Calculated properties

Formula & Space group & System & Theory & Remark & Volume per atom [A^3/atom] & measured \\
\hline
ordered Ga$_{0.4}$Al$_{0.6}$P & R3m & - & GFN1-xTB (tight binding) & - & 21.8 & - \\
Y$_2$GaAlN$_4$ & C2/m & - & PET-OMAD-S (machine-learned potential) & - & 11.5 & - \\
WMoRu$_5$Ir & P1 & - & DFT-r2SCAN & - & 14.1 & - \\
zircon-type ScVO4 & I41/amd & -3.6% uniaxial strain along [001] & DFT-PBEsol & - & 11.5 & unstrained ScVO4 (I41/amd): volume = 11.79 Å³/atom (296 K, diffraction) \\
BaSrLa2CoTe2O12 & R3 & - & r²SCAN+rVV10 & - & 13.2 & - \\
VRu$_3$ & Pm$\bar{3}$m & - & DFT-PBEsol & - & 13.3 & - \\
Au$_5$Cu$_3$ & P4/mmm & - & EAM (force field) & - & 15.1 & - \\
3R-CuInO$_2$ & - & - & PET-OMat-S (machine-learned potential) & - & 14.2 & volume = 13.60 Å³/atom (diffraction) \\
Ge$_2$Si$_{11}$C & Imm2 & biaxial ε$_∥$ = +2.4%, (100) plane & DFT-r2SCAN & - & 19.5 & - \\
ScMnGe & P$\bar{6}$2m & - & AM05 & - & 15.8 & - \\
Mo$_2$V$_2$STe$_7$ & P3m1 & uniaxially strained by +0.5% along [0001] & rev-vdW-DF2 & - & 24.3 & - \\
CaPb$_4$Te$_5$ & I4/m & - & PET-OMat-S (machine-learned potential) & - & 35.0 & - \\
Li10Zn4O9 & P42/nmc & +1.5% biaxial strain in the (001) plane & r²SCAN+D3(BJ)-ATM & - & 9.5 & - \\
TiPt2CoGe2 & P-6m2 & at 9 GPa & DFT-HSE06 & doubtful & 14.2 & - \\
Hf$_3$GaC$_2$ & P6$_3$/mmc & - & BEEF-vdW & - & 15.2 & - \\
InAl5As3P3 & P3m1 & - & DFT-HSE06 & - & 22.5 & - \\